Simulation summary

formula & symmetry & system & method & remark & result & measured \\
\hline
GaAlAsSb & P3m1 & - & PET-OMat-S (machine-learned potential) & - & Voigt–Reuss–Hill shear modulus 31.83 GPa; Young's modulus (Voigt–Reuss–Hill average) 79.80 GPa; elastic constant C11 101.5 GPa; elastic constant C12 36.57 GPa; elastic constant C13 24.07 GPa; elastic constant C33 113.2 GPa & - \\
MgCd2ZnS4 & P-42m & - & DFT (PBEsol) & - & E_f -0.87 eV per atom & - \\
alpha-ditantalum carbide & P-3m1, no. 164 & - & DFT (PBEsol) & - & electronic DOS in a window of about ±0.2 eV centered on the Fermi energy 0.237 states/eV per atom; average v_F 4.457 10⁵ m/s; Drude plasma energy ħω_p averaged over directions 3.588 eV; ω_p (basal plane) 3.457 eV; c-axis unscreened plasma energy 3.838 eV; bulk resistivity × MFP, directional mean 22.70 10⁻¹⁶ Ω m² & - \\
Hf2CuPd & Fm-3m & - & PET-OMat-S (machine-learned potential) & - & isotropic aggregate V_P 3.708 km/s; polycrystalline transverse sound velocity 1.444 km/s; elastic Debye temperature θ_D 186.8 K & - \\
tetragonal iron copper sulfide FeCu4S4 & I-42m, no. 121 & +1% [001] uniaxial strain & r2SCAN meta-GGA & - & electronic DOS in a window of about ±0.2 eV centered on the Fermi energy 0.327 states/eV per atom; spin polarization ratio near the Fermi energy 90.79 %; maximum local spin moment 3.277 Bohr magnetons; strain energy 0.368 meV/atom; uniaxial stress (tension positive) 0.657 GPa & - \\
orthorhombic Ti6Mn3Al2Tl intermetallic & Cmmm, no. 65 & using the Ti6Mn3TlIn2 cell parameters & r2SCAN meta-GGA & - & theoretical band gap 0.00 eV & - \\
rhombohedral Hg3Cd2S2Te3 & R3m, no. 160 & - & PET-OMAD-S+D3(BJ) (machine-learned potential) & - & lowest zone-centre optic mode frequency (negative when imaginary) 10.35 cm-1 & - \\
TiNi3Zn2 & P4/mmm & - & r²SCAN+SOC & - & atomic volume 12.1 Å^3/atom & - \\
V2WO8 & Cm & - & DFT (PBEsol) & - & conduction-band effective mass 1.18 m₀ & - \\
Cu2ZrTe3 & C2/m & - & r2SCAN meta-GGA & - & lowest zone-centre optic mode frequency (negative when imaginary) 42.87 cm-1 & - \\
monoclinic Ca2RhNiZn intermetallic & Cm, no. 8 & - & HSE06 hybrid DFT & - & theoretical band gap 0.00 eV & - \\
rhombohedral Zn2SiGeSe6 & R3, no. 146 & - & optB88-vdW+U & - & theoretical band gap 0.20 eV & - \\
tetragonal titanium molybdenum nitride TiMoN & P4/nmm, no. 129 & - & HSE06 hybrid DFT & - & atomic volume 11.6 Å^3/atom & - \\
trigonal lanthanum platinum bismuth oxide LaPtBiO6 & P312, no. 149 & - & optB88-vdW & doubtful: it includes the strain energy of another functional's geometry & E_f -1.78 eV per atom & - \\
trigonal aluminum phosphide Al2P & P-3m1, no. 164 & - & HISS & - & atomic volume 16.5 Å^3/atom & - \\
monoclinic lead tetroxide (Pb3O4) & P21/c, no. 14 & using the Sn3O4 cell parameters & r²SCAN+rVV10 & without LO-TO splitting & ω_max(Γ) 649 cm-1 & unstrained Pb3O4 (minium, P42/mbc): highest zone-centre phonon 548 cm⁻¹ (powder, 295 K, micro-Raman) \\